Simulation summary

Formula, Symmetry, Case, lab value, Functional, Remark, Cell volume per atom [Å³ per atom]
GaSc4YN6, Cm, -, -, r2SCAN+rVV10, -, 11.7
W5Mo, Cmmm, -3% uniaxial strain along [100], -, EAM (force field), -, 15.6
TaTi5O10, Amm2, -, -, MACE-MPA-0 (machine-learned potential), -, 11.8
half-Heusler MgLiP, -, -, -, r2SCAN+rVV10, -, 17.7
ordered Sn0.75Ge0.25Te, R3m, uniaxial strain ε = -3.6% along [11-20], -, PET-MAD-S 1.6 (machine-learned potential), -, 31.9
InCuO, P4322, -, -, PBEsol, -, 17.8
α-SnO, P4/nmm, -0.8% biaxial strain in the (001) plane, unstrained SnO (P4/nmm): volume = 17.46 Å³/atom (diffraction), revPBE+D3(BJ), -, 17.4
Pb3Si3N8, R-3m, -, -, revPBE, -, 12.1
GaP, R-3m, -, GaP (F-43m): volume = 20.24 Å³/atom (diffraction), RPBE+D3, -, 21.1
RhPt, R-3m, -0.8% biaxial strain in the (0001) plane, -, PBEsol, -, 14.1
ordered Sn0.5Ge0.5, I-4m2, under 6 GPa pressure, -, GFN1-xTB (tight binding), -, 18.9
ordered AlP0.25As0.75, Pmm2, +1.5% isotropic strain within the (001) plane, -, PET-MAD-S 1.6+D3(BJ) (machine-learned potential), -, 22.3
rock-salt BaSe, Fm-3m, +3.6% uniaxial strain along [111], unstrained BaSe (Fm-3m): volume = 35.94 Å³/atom (diffraction), PBEsol, -, 35.5
Hf2Ti3N5, R-3m, -1.5% uniaxial strain along [0001], -, PBE, -, 10.4
GeSi11, Cm, -, -, PET-MAD-S 1.6 (machine-learned potential), -, 20.4
MoZrN2, P-6m2, +3% isotropic strain within the (0001) plane, -, PBE, -, 11.8
SnAgAu2, P-6m2, -, -, PBEsol, -, 21.2
Lu2InGaO6, P-3m1, -, -, LDA, -, 12.9
NiCu2Al, Cmmm, -1.5% biaxial strain in the (010) plane, -, PBE, -, 12.2
ordered Hf0.8Ti0.2C, Immm, -, -, PET-OMat-S (machine-learned potential), -, 12.1
ordered Ba0.75Sr0.25Si2, R32, -1.6% isotropic strain within the (11-20) plane, -, PBEsol, -, 23.6
HfSiC2, P63mc, -, -, PBEsol, -, 13.0
Zr4AgCu, C2/m, +1.5% biaxial strain in the (010) plane, -, PBEsol, -, 20.0
Co8GeP5, Cmcm, -, -, PBE, -, 11.5
GaNi2Ru, Fm-3m, under 12 GPa pressure, -, PET-OMat-S (machine-learned potential), -, 11.8
ordered Sn1.5Ge1.5N4, Pm, +2% isotropic strain within the (001) plane, -, PBEsol, -, 14.5
YSiGeNbSe8, I-4m2, -, -, r2SCAN, -, 25.8
Ta3S2, Aem2, +3% biaxial strain in the (100) plane, unstrained Ta3S2 (Aem2): volume = 18.05 Å³/atom (diffraction), CHGNet 0.3.0 (machine-learned potential), -, 19.0
orthorhombic germanium monosulfide, -, -, volume = 20.54 Å³/atom (diffraction), LDA, -, 19.0
FeMnAsCl, P3m1, under 4 GPa pressure, -, MACE-MPA-0 (machine-learned potential), doubtful: it relaxed to a cell whose proportions differ from the given one's by over 8%, 16.3
InSc6N7, R-3m, under 6 GPa pressure, -, PET-MAD-S 1.6 (machine-learned potential), -, 11.1
W4Se7Te, Pm, +1.6% biaxial strain in the (001) plane, -, r2SCAN+D3(BJ), -, 21.7